First-principles data

DFT (LDA) run on trigonal ZnHg₂S₃ (space group P-3m1, trigonal) finished: volume = 18.4 A^3/atom
SG4 run on tetragonal BiLa₅Se₄ (space group I4/m, tetragonal) finished: volume = 28.7 A^3/atom
DFT-r2SCAN run on rhombohedral PtCo₄Ti₃ (space group R-3m, rhombohedral) finished: ρ_calc = 9.462 g/cm3, avg. NN distance r_NN = 2.407 angstrom, unit-cell edge length a = 4.130 angstrom, lattice parameter c = 20.47 angstrom, average distance from the Pt site to its 14 nearest neighbors = 2.712 angstrom
DFT (LDA) run on triclinic Cd₂Pb₄O₄BrCl₃ (space group P1, triclinic), -1.5% biaxial strain in the (010) plane finished: harmonic average of the effective mass of holes over crystal directions = 1.071 mₑ
DFT (LDA) run on rhombohedral Mo₂Ti₂HfN₅ (space group R-3m, rhombohedral) (remark: doubtful: it includes the strain energy of another functional's geometry) finished: E_f = -1.50 eV per atom
DFT-r2SCAN run on Co13Fe3 (space group Amm2) (remark: doubtful: it includes the strain energy of another functional's geometry) finished: E_f = -0.02 eV per atom
DFT-r2SCAN run on hexagonal CuCNTe (space group P6₃mc, hexagonal) finished: strong-absorption edge at α = 10 × 10⁴ cm⁻¹ = 3.035 eV, R at 589 nm = 19.74 %, index of refraction n for 589 nm light = 2.579, extinction coefficient k at 589 nm = 0.214, index of refraction n for 193 nm light = 1.935, extinction coefficient k at 193 nm = 1.028
DFT-HSE06 run on tetragonal AlGa₂YN₄ (space group I-4, tetragonal) finished: calculated bandgap energy = 3.30 eV
DFT-HSE06 run on cubic Pb₃Ba (space group Pm-3m, cubic) finished: calculated bandgap energy = 0.00 eV [experiment: Pb3Ba (R-3m): band gap = 0 eV (a metal, no gap)]
DFT-r2SCAN run on hexagonal Co₆ZrGe₆ (space group P6/mmm, hexagonal) finished: mean density of states in a window of roughly ±0.4 eV centred on E_F = 0.590 states/eV per atom
DFT-PBEsol run on cubic IrCoRuNb (space group F-43m, cubic) finished: mean density of states in a window of roughly ±0.2 eV centred on E_F = 1.933 states/eV per atom, mean magnitude of the group velocity on the Fermi surface = 1.966 10⁵ m/s, spin polarization near the Fermi level = -26.32 %, maximum spin magnetic moment on a single atom = 0.862 μB
PET-MAD-S 1.6 (machine-learned potential) run on tetragonal PbTaY (space group P4/nmm, tetragonal) finished: lowest zone-center optical phonon frequency (negative if imaginary) = 55.00 cm^-1
DFT-HSE06 run on trigonal Sn₂CaTe₃ (space group P-3m1, trigonal), -1% biaxial strain in the (0001) plane finished: electron effective mass = 0.18 mₑ
TPSSh run on Mg2CdZnTe4 (space group Cm), -0.5% uniaxial strain along [001] finished: calculated bandgap energy = 2.21 eV
DFT-r2SCAN run on monoclinic HgK₂Cl₄ (space group C2/m, monoclinic) (remark: doubtful) finished: harmonic average of the effective mass of holes over crystal directions = 1.526 mₑ
SG4 run on trigonal BiInRbH (space group P3m1, trigonal), on the lattice of RbGaBiH finished: shear modulus (VRH average) = 13.83 GPa, polycrystalline Young's modulus (Hill) = 36.18 GPa, c11 = 72.99 GPa, c12 = 32.17 GPa, c13 = 21.40 GPa
PET-OMat-S (machine-learned potential) run on tetragonal BiNi₃ (space group I4/mmm, tetragonal) finished: shear modulus (VRH average) = 35.13 GPa, polycrystalline Young's modulus (Hill) = 97.46 GPa, c11 = 181.9 GPa, c12 = 127.9 GPa, c13 = 127.4 GPa, c33 = 168.1 GPa
HSE06+D3 run on monoclinic C₁₀H₈I₂N₂Pt (space group C2/c, monoclinic), at 1 GPa finished: calculated E_g^dir = 2.521 eV
r²SCAN0 run on monoclinic C₂H₁₂F₆N₆Ti (space group C2/m, monoclinic), +1.2% biaxial strain in the (001) plane finished: calculated E_g^dir = 5.622 eV
WC run on tetragonal AlNi₂ (space group I4/mmm, tetragonal) finished: mean density of states in a window of roughly ±0.2 eV centred on E_F = 0.637 states/eV per atom, mean magnitude of the group velocity on the Fermi surface = 3.933 10⁵ m/s
PET-OMAD-S (machine-learned potential) run on orthorhombic ScGaIn₄Sb₆ (space group Pmm2, orthorhombic) (remark: without LO-TO splitting) finished: highest Γ-point phonon frequency = 239 cm^-1
DFT-r2SCAN run on trigonal Pd₂LaBaP₂ (space group P-3m1, trigonal), -2.4% biaxial strain in the (0001) plane finished: lattice strain Δd/d_0 of the (0001) planes = 1.753 %
BEEF-vdW run on monoclinic Ga₃PAs₂ (space group C2/m, monoclinic), C2/m order with 56% unlike pairs finished: mean density of states in a window of roughly ±0.4 eV centred on E_F = 0.500 states/eV per atom
TPSSh run on rhombohedral Zn₃MnTe₄ (space group R3m, rhombohedral), spins parallel finished: maximum spin magnetic moment on a single atom = 4.331 μB